First-principles data

HSEsol run on ordered AgIn0.125Ga0.875TeS [P1, no. 1] finished: volume = 25.3 Å³/atom
r2SCAN meta-GGA run on CsO8P2Re [P-3, no. 147] finished: volume = 15.8 Å³/atom
optB86b-vdW run on As2Br3La4 [P-3m1, no. 164] finished: volume = 30.6 Å³/atom
r2SCAN meta-GGA run on orthorhombic HoO3Rh finished: volume = 11.2 Å³/atom
r2SCAN meta-GGA run on Ba2S3Zn [Pnma, no. 62] finished: volume = 26.9 Å³/atom; vs measured: volume 26.74 Å³/atom (diffraction)
r2SCAN meta-GGA run on G-phase Co16Hf6Si7 finished: volume = 12.4 Å³/atom
DFT (PBEsol) run on CHf6 [P-31m, no. 162] finished: volume = 19.6 Å³/atom
r2SCAN meta-GGA run on MgN2Ti [R-3m, no. 166] finished: volume = 9.8 Å³/atom
r2SCAN+rVV10 run on Rh3TiZn2 [P-3m1, no. 164] finished: volume = 13.5 Å³/atom
HSE06 hybrid DFT run on CoIn16O48Si15 [P312, no. 149] finished: volume = 13.3 Å³/atom
optB88-vdW run on Bi2MnTe4 [R-3m, no. 166] finished: volume = 32.3 Å³/atom; vs measured: volume 31.69 Å³/atom (diffraction)
HSE06 hybrid DFT run on Cu4LuO32Rh3S8 [C2/m, no. 12] finished: volume = 13.9 Å³/atom
r2SCAN meta-GGA run on IrMgNd4 [F-43m, no. 216] finished: volume = 29.5 Å³/atom
r2SCAN meta-GGA run on alpha-BaCu2S2 finished: volume = 19.2 Å³/atom; vs measured: volume 19.67 Å³/atom (diffraction)
r2SCAN+U run on spiroffite-type Co2O8Te3 finished: volume = 14.7 Å³/atom
HSE06 hybrid DFT run on Al3As2CuSe2 [P-4m2, no. 115] finished: volume = 22.4 Å³/atom
r2SCAN+U run on F6GdV [Fm-3m, no. 225] finished: volume = 18.0 Å³/atom
HSE06 hybrid DFT run on C2N2S2Sr [C2/c, no. 15] finished: volume = 19.7 Å³/atom; vs measured: volume 19.12 Å³/atom (diffraction)
r2SCAN meta-GGA run on NiTiY [P4/nmm, no. 129] finished: volume = 19.4 Å³/atom
r2SCAN meta-GGA run on CGa2Zr6 [P21/c, no. 14] finished: volume = 19.8 Å³/atom
r2SCAN meta-GGA run on Ag6O8Te [R-3, no. 148] finished: volume = 13.9 Å³/atom
HSE06 hybrid DFT run on TlBi4Cu3W8O32 [P-1] finished: volume = 13.9 Å³/atom
BEEF-vdW run on Ga4Mg8Sr [I4/mmm, no. 139] finished: volume = 22.3 Å³/atom
r2SCAN+rVV10 run on rock-salt SbY [Fm-3m, no. 225] finished: volume = 29.6 Å³/atom; vs measured: volume 29.28 Å³/atom (diffraction)
r2SCAN meta-GGA run on Ca7GeO32Sr24 [R3m, no. 160] finished: volume = 16.5 Å³/atom
r2SCAN meta-GGA run on Be8IrS16Zn7 [P1, no. 1] finished: volume = 17.1 Å³/atom
r2SCAN meta-GGA run on C8Sc15V [P3m1, no. 156] finished: volume = 17.5 Å³/atom
r2SCAN+rVV10 run on CHgTe [Cmcm, no. 63], NSP calculation finished: volume = 24.3 Å³/atom
r2SCAN meta-GGA run on PdSi [P213, no. 198] finished: volume = 14.2 Å³/atom; vs measured: PdSi (Pnma): volume 14.65 Å³/atom (diffraction)
r2SCAN meta-GGA run on BaNb2O7Rb2 [C2/m, no. 12] finished: volume = 15.5 Å³/atom
r2SCAN+rVV10 run on Be2MgSe3 [Cc, no. 9] finished: volume = 19.8 Å³/atom
r2SCAN meta-GGA run on ErF4Na [I41/amd, no. 141] finished: volume = 12.6 Å³/atom